Computed values

At the DFT (PBEsol) level, SrAgAs (space group P63/mmc) shows a θ_D from elastic constants of 271.4 K. When SrAgAs (P63/mmc) is measured, the Debye temperature is 220 K (single crystal, calorimetric, low-temperature Cp/T fit with T^3 and T^5 terms).
At the vdW-DF2 level, Ti2WB2 (space group P4/mbm) shows a cell volume per atom of 12.1 A^3/atom.
According to TASK, trigonal Ti3Cr3CN5 (space group P3m1) has a near-Fermi-level density of states (DOS, window half-width ≈ 0.4 eV) of 0.335 states/eV per atom, a spin polarization ratio near the Fermi energy of 37.97 % and a maximum site-projected spin moment of 3.132 Bohr magnetons.
According to OFR2, tetragonal Sr2Pd4ZnSi3 (space group P-4m2) has a near-Fermi-level density of states (DOS, window half-width ≈ 0.2 eV) of 0.505 states/eV per atom.
At the DFT (PBEsol) level, AgZn5 (space group Cmmm) shows a cell volume per atom of 14.4 A^3/atom.
According to vdW-DF, tetragonal Cu6AlGe (space group P4/mmm) (lattice parameters set to Cu6InGe values) has a computed band gap E_g of 0.00 eV.
At the CHGNet 0.3.0 (machine-learned potential) level, rhombohedral Li2BaCd2Ge2 (space group R-3m) (-1% uniaxial strain parallel to [1-100]) shows a strain-induced change in total energy of 0.142 meV atom⁻¹ and a uniaxial stress (+ tensile, − compressive) of -0.145 GPa.
According to MS-PBEl, ZrTiPd2 (space group P4/mmm) (-1.5% biaxial strain in the (001) plane) has a computed band gap E_g of 0.00 eV.
According to DFT (PBEsol), orthorhombic MnGeS3 (space group Cmcm) has a theoretical density of 4.380 g/cc, a mean nearest-neighbour distance of 2.393 angstrom, an a of 3.230 angstrom, a b of 11.15 angstrom, a cell length c of 9.423 angstrom and an average distance from the S site to its first coordination shell of 2.472 angstrom.
At the hybrid DFT (HSE06) level, CsNiIrCl6 (space group P312) (remark: doubtful) shows an average electron effective mass of 3.09 m_0.
At the hybrid DFT (HSE06) level, cubic PbNbO3 (space group Pm-3m) (lattice parameters set to PbTiO3 values) shows a near-Fermi-level density of states (DOS, window half-width ≈ 0.2 eV) of 0.284 states/eV per atom.
According to DFT-LDA, tetragonal Fe9Co2Ni (space group P4/mmm) has a net spin moment of 2.09 μB per atom.
According to DFT (r2SCAN), InAgS (space group R-3m) has a formation energy of -0.08 eV per atom.
At the DFT-LDA level, monoclinic Zn2Si2As3Sb (space group C2) shows a cell volume per atom of 22.4 A^3/atom.
At the DFT (r2SCAN) level, a sheet of SnMgSSe shows a minimum optical phonon frequency ω_min at the Γ point (imaginary modes negative) of 30.05 cm⁻¹.
At the DFT (PBEsol) level, trigonal PdCo2PtGe2 (space group P3m1) shows an elastic stiffness coefficient c33 of 174.8 GPa, an elastic stiffness coefficient c44 of 45.76 GPa, a Poisson's ratio (Voigt–Reuss–Hill average) of 0.394, an isotropic aggregate V_P of 4.522 km s⁻¹, a shear sound speed (polycrystalline) of 1.894 km s⁻¹ and a θ_D from elastic constants of 269.2 K.
According to SCAN0, NiAs-type MgTe (space group P63/mmc) (-0.5% uniaxial strain along [1-100]) has a computed band gap E_g of 2.47 eV. As measured, unstrained MgTe (zincblende, F-43m) has a band gap of 3.4 eV (direct, low temperature).
At the WC level, Au3GaTe4 (space group I-42m) shows a near-Fermi-level density of states (DOS, window half-width ≈ 0.2 eV) of 0.547 states/eV per atom.
According to MACE-MPA-0 (machine-learned potential), tetragonal PbTa2O6 (space group P4/mmm) has an elastic stiffness coefficient c44 of 59.73 GPa, a Poisson's ratio (Voigt–Reuss–Hill average) of 0.312, an isotropic aggregate V_P of 5.960 km s⁻¹, a shear sound speed (polycrystalline) of 3.117 km s⁻¹ and a θ_D from elastic constants of 427.7 K.
At the DFT (PBEsol) level, rock-salt BaO (space group Fm-3m) (+1.5% shear strain between [001] and [110]) shows a strain-induced change in total energy of 0.514 meV atom⁻¹ and a tangential stress of 0.520 GPa.
According to HSE06+D3(BJ), BrI (space group P63/mmc) (remark: doubtful: it includes the strain energy of another functional's geometry) has an energy difference ΔE with respect to the Cmcm phase of 559.6 meV atom⁻¹.
According to DFT (r2SCAN), Nb3B4 (space group Immm) has a θ_D from elastic constants of 815.3 K.
According to HSE06+D3(BJ), hexagonal TiSe2 (space group P63/mmc) (remark: doubtful: it includes the strain energy of another functional's geometry) has a formation energy of -1.14 eV per atom.
At the MACE-MPA-0 (machine-learned potential) level, tetragonal RhCu (space group I41/amd) shows a Hill-averaged shear modulus G_H of 64.65 GPa, an E_VRH of 172.6 GPa, an elastic stiffness coefficient c11 of 215.3 GPa, an elastic stiffness coefficient c12 of 152.6 GPa, an elastic stiffness coefficient c13 of 148.2 GPa and an elastic stiffness coefficient c33 of 241.9 GPa.